TiAl3-type TaGa₃ by PBEsol => mean atomic volume 15.4 Å^3/atom [measured: volume = 16.05 Å³/atom (diffraction)]
diamond (C), P = 9 GPa by PBE+D3(BJ) => mean atomic volume 5.5 Å^3/atom [measured: C (Fd-3m) at ambient pressure: volume = 5.67 Å³/atom (293 K, diffraction)]
Ti2CS [P63/mmc], at 10 GPa by r²SCAN => mean atomic volume 11.9 Å^3/atom [measured: Ti2CS (P63/mmc) at ambient pressure: volume = 12.49 Å³/atom (diffraction)]
Ti [P6/mmm], -1.5% equibiaxial strain in (0001) by PET-OMat-S (machine-learned potential) => mean atomic volume 16.7 Å^3/atom [measured: unstrained Ti (P63/mmc): volume = 17.66 Å³/atom (diffraction)]